Simulation summary

Compound & Symmetry & Theory & Result & measured \\
\hline
NiAs-type TiSb & P63/mmc & r2SCAN+rVV10 & formation energy -0.57 eV per atom & formation enthalpy = -127 kJ/mol (give or take 0.025, at 298 K, by direct synthesis calorimetry) \\
hexagonal TiB2 & - & phonons alone in r2SCAN, at 300 K & mean free path of electrons at 300 K in r2SCAN, with any correction for spin-orbit coupling 37.8 nm; phonon-limited resistivity at 300 K in r2SCAN, with any correction for spin-orbit coupling 6.69 μΩ cm & - \\